Calculated properties

HSE06+D3 gives orthorhombic chlorosilane (SiH3Cl) (Pmn2_1) a theoretical minimum direct band gap of 6.609 eV.
r2SCAN gives InVSe2 (P-6m2) (+1.5% shear strain between [0001] and [1-100]) a frequency of the lowest Γ-point optical mode (negative values denote imaginary frequencies) of 22.74 cm-1.
HSE06+D3(BJ) gives rhombohedral In2RaBr6 (R3) a theoretical minimum direct band gap of 3.486 eV, a G_H of 2.94 GPa, a VRH Young's modulus of 7.96 GPa, a single-crystal elastic constant C11 of 14.17 GPa, a single-crystal elastic constant C12 of 6.44 GPa and a single-crystal elastic constant C13 of 5.13 GPa.
PBEsol predicts that monoclinic PbCdSn4S2Te4 (Cm) has a mean first-shell distance ⟨R⟩ for the Cd site of 2.698 Å.
r2SCAN gives monoclinic Ti2HfMg3N6 (C2/m) (remark: without LO-TO splitting) a highest phonon wavenumber at q = 0 (without LO–TO splitting) of 707 cm-1.
PBEsol predicts that orthorhombic RuW2Ti (Immm) has a formation enthalpy of -0.18 eV/atom.
r2SCAN+rVV10 predicts that Zr2Hf3Ir (R-3m) has a cell volume per atom of 21.0 Å³ per atom.
PET-OMat-S (machine-learned potential) predicts that monoclinic Pd2Mg3Ca2 (C2/m) (+2% biaxial strain parallel to (001)) has a cell volume per atom of 23.7 Å³ per atom.
BEEF-vdW predicts that cubic Ag2Li6B (Fm-3m) has a cell volume per atom of 16.0 Å³ per atom.
mBEEF gives cubic YLa3O (Pm-3m) a formation enthalpy of -1.24 eV/atom.
r2SCAN+rVV10 predicts that tetragonal NiCo2W (P4/mmm) (remark: doubtful: the average over energy may be far from the value at the Fermi level itself, and can even change the other way) has a density of electronic states g(E) within roughly 0.2 eV on either side of the Fermi level of 0.485 states/eV per atom.
PBEsol predicts that rhombohedral AlGaIn3Sb5 (R3m) (under +1.5% shear between [0001] and [1-100]) (remark: without LO-TO splitting) has a highest phonon wavenumber at q = 0 (without LO–TO splitting) of 309 cm-1.
PBEsol gives trigonal MgCa2BaSi2O8 (P-3) a cell volume per atom of 12.3 Å³ per atom. Measurements on it find a volume of 12.38 Å³/atom (diffraction).
MGGAC gives trigonal CdTlPCl6 (P312) a theoretical minimum direct band gap of 3.217 eV.
MS2 predicts that hexagonal ZnAuLa2Si2 (P-6m2) has a density of electronic states g(E) within roughly 0.2 eV on either side of the Fermi level of 0.810 states/eV per atom.
r2SCAN predicts that orthorhombic Si3C (Imm2) has a longest Si–X distance (X = first-shell neighbor) of 2.286 Å.
r2SCAN predicts that monoclinic Zr2HfN (C2) has an average bond length from Hf to its 2 closest atoms of 2.236 Å and an average bond length from Zr to its 2 closest atoms of 2.267 Å.
PBEsol gives tetragonal Al4Co6NbTa (I4/mmm) (biaxially strained by -2.25% in the (001) plane, cell otherwise fixed) a density of electronic states g(E) within roughly 0.4 eV on either side of the Fermi level of 0.521 states/eV per atom, an E(ε) − E(0) of 19.44 meV/atom and a half-trace of the in-plane stress tensor (compression negative) of -12.12 GPa.
r2SCAN gives Ca2LaNbO6 (R3) a static dielectric constant κ of 21.1. In the lab, Ca2LaNbO6 (P21/c) shows a static permittivity of 23 (ceramic, at microwave frequency).
MACE-MPA-0 (machine-learned potential) predicts that CsTaTeO6 (P312) has a formation enthalpy of -2.10 eV/atom.
HSE06 gives Li3Cl2At (Imm2) (remark: doubtful: it includes the strain energy of another functional's geometry) a formation enthalpy of -1.76 eV/atom.
PBEsol+D3 gives tetragonal AuCs3Br2 (I4/mmm) a frequency of the lowest Γ-point optical mode (negative values denote imaginary frequencies) of 16.93 cm-1.
PBEsol predicts that trigonal Zn2CdBe3S6 (P3m1) has an incompressibility of 80 GPa.
PBEsol gives cubic AgSc5Se8 (F-43m) a formation enthalpy of -1.49 eV/atom.
HSE06+D3 gives orthorhombic YTeBr (Pmmn) (+1% biaxial strain parallel to (001)) a lattice parameter a of 4.264 Å, a length of lattice vector b of 6.139 Å, a cell parameter along the c axis of 8.227 Å, a volumetric mass density of 4.571 g cm⁻³, a ⟨d_NN⟩ of 2.901 Å and a minimum first-shell distance around Y of 2.814 Å.
LDA predicts that monoclinic Ga2Ba2O5 (C2/m) (remark: doubtful: it includes the strain energy of another functional's geometry) has a formation enthalpy of -2.60 eV/atom.
r2SCAN predicts that trigonal Sn2AlYMg (P3m1) (remark: without LO-TO splitting) has a highest phonon wavenumber at q = 0 (without LO–TO splitting) of 258 cm-1.
SevenNet-l3i5 (machine-learned potential) predicts that LiNO3 (R-3c) has a frequency of the lowest Γ-point optical mode (negative values denote imaginary frequencies) of 121.1 cm-1.
HSE06 predicts that tetragonal copper tantalum nitride (CuTaN2) (P4/mmm) has a density of electronic states g(E) within roughly 0.2 eV on either side of the Fermi level of 0.253 states/eV per atom and a ⟨v_F⟩ of 7.617 10⁵ m/s.
PET-OMat-S (machine-learned potential) predicts that rhombohedral Al4HgSb4S (R3m) has a cell volume per atom of 29.6 Å³ per atom.
HSE06+D3(BJ) gives triclinic NbS2F2 (P-1) (at 1 GPa) a theoretical band gap E_g of 2.63 eV.
r2SCAN predicts that rhombohedral ordered In0.625Al0.375P (R3m) has a frequency of the lowest Γ-point optical mode (negative values denote imaginary frequencies) of 32.39 cm-1, a directionally averaged lattice thermal conductivity κ_L at 300 K of 27.98 W m⁻¹ K⁻¹, a lattice thermal conductivity perpendicular to the c axis at 300 K of 33.45 W m⁻¹ K⁻¹, a c-axis component of the lattice thermal conductivity tensor at 300 K of 17.06 W m⁻¹ K⁻¹ and a lattice thermal conductivity (κ_xx + κ_yy + κ_zz)/3 at 300 K with one isotope per element of 28.09 W m⁻¹ K⁻¹.